Calculated properties

V10Sn3Si3 [P-62m] by r²SCAN => cell volume per atom 15.0 Å^3/atom
MoNbS₄ [P6̄m2] by LDA => cell volume per atom 17.5 Å^3/atom
orthorhombic dimolybdenum carbide, under biaxial strain of -1% in the (001) plane by LDA => cell volume per atom 11.9 Å^3/atom
RuGe [Pm-3m], -2.4% uniaxial strain along [001] by LDA => cell volume per atom 13.0 Å^3/atom
Cs [Im-3m] by GGA-PBE => cell volume per atom 116.5 Å^3/atom [expt.: volume = 110.45 Å³/atom (5 K, diffraction)]
Hf5MoC4 [P-3m1], at 2 GPa by GGA-PBEsol => cell volume per atom 14.2 Å^3/atom
CdZn4SSe4 [Imm2] by PET-MAD-S 1.6 (machine-learned potential) => cell volume per atom 23.2 Å^3/atom
MoSSe [Cm] by PBE+D3(BJ) => cell volume per atom 18.5 Å^3/atom
ordered SnPtS₀.₅Se₃.₅ [P3m1] by rev-vdW-DF2 => cell volume per atom 22.9 Å^3/atom
MoVGe₄ [P2₁/m] by SevenNet-0 (machine-learned potential) => cell volume per atom 15.8 Å^3/atom
tetragonal barium titanate [P4mm], under biaxial strain of -2% in the (001) plane by GGA-PBEsol => cell volume per atom 12.5 Å^3/atom [expt.: unstrained BaTiO3 (P4mm): volume = 12.85 Å³/atom (diffraction)]
aluminum arsenide, under biaxial strain of +1.5% in the (001) plane by PBE+D3(BJ) => cell volume per atom 23.1 Å^3/atom [expt.: unstrained AlAs (F-43m): volume = 22.67 Å³/atom (diffraction)]
Fe3O4 [F-43m] by PET-OMat-S (machine-learned potential) => cell volume per atom 11.2 Å^3/atom [expt.: volume = 10.56 Å³/atom (diffraction)]
Ba2TiSnO6 [P4/mmm], -3% biaxial strain in the (110) plane by PET-OMAD-S (machine-learned potential) => cell volume per atom 12.8 Å^3/atom
Zn₂Na₂CSe [P4mm], under uniaxial strain of +2.4% in the [001] direction by GGA-PBEsol => cell volume per atom 17.7 Å^3/atom
Pd₂CoTi₃Ge₃ [Amm2], under uniaxial strain of -0.5% in the [100] direction by GGA-PBE => cell volume per atom 15.2 Å^3/atom
niningerite (magnesium sulfide), under biaxial strain of +2.25% in the (111) plane by PET-OMat-S (machine-learned potential) => cell volume per atom 18.4 Å^3/atom [expt.: unstrained MgS (Fm-3m): volume = 17.61 Å³/atom (diffraction)]
titanium monosilicide [Cmmm] by PET-OMAD-S (machine-learned potential) => cell volume per atom 14.1 Å^3/atom
ordered PbHf₀.₅Ti₀.₅O₃ [Amm2] by SevenNet-l3i5 (machine-learned potential) => cell volume per atom 13.9 Å^3/atom
Ni₃PtSi₄ [Pm], under biaxial strain of +0.5% in the (001) plane by MACE-MPA-0 (machine-learned potential) => cell volume per atom 13.0 Å^3/atom
Ni₃Co₂Fe [C2/m], 5 GPa by EAM (force field) => cell volume per atom 10.8 Å^3/atom
hcp Ru [P63/mmc], -2.4% biaxial strain in the (11-20) plane by LDA => cell volume per atom 12.7 Å^3/atom [expt.: unstrained Ru (P63/mmc): volume = 13.55 Å³/atom (diffraction)]
Ga4SbAs3 [P3m1] by RPBE+D3 => cell volume per atom 25.0 Å^3/atom
Al₅Cu₃Pt₂ [P4/mmm], under biaxial strain of +0.75% in the (001) plane by r²SCAN => cell volume per atom 13.7 Å^3/atom
rutile HfO2 [P42/mnm], started as Imma by GGA-PBEsol => cell volume per atom 12.3 Å^3/atom [expt.: HfO2 (P21/c): volume = 11.53 Å³/atom (diffraction)]
Sc₅Y₂N₇ [R3̄m] by LDA => cell volume per atom 11.7 Å^3/atom
ordered Hf₂Al₀.₅Ga₀.₅ [P4/nbm] by PET-MAD-S 1.6 (machine-learned potential) => cell volume per atom 19.9 Å^3/atom
Ta₅P₆ [P6₃/mcm], under uniaxial strain of +2% in the [112̄0] direction by GGA-PBE => cell volume per atom 17.1 Å^3/atom
ordered In₀.₅Al₀.₅P₀.₅As₀.₅ [P3m1] by GGA-PBEsol => cell volume per atom 24.1 Å^3/atom
Sn4SSeTe6 [Pm] by rev-vdW-DF2 => cell volume per atom 31.3 Å^3/atom
zircon-type ZrSiO₄ by GGA-PBE => cell volume per atom 11.2 Å^3/atom [expt.: volume = 10.94 Å³/atom (diffraction)]
Cu₇Ag₂Ni₃ [P4̄m2] by GGA-PBEsol => cell volume per atom 11.9 Å^3/atom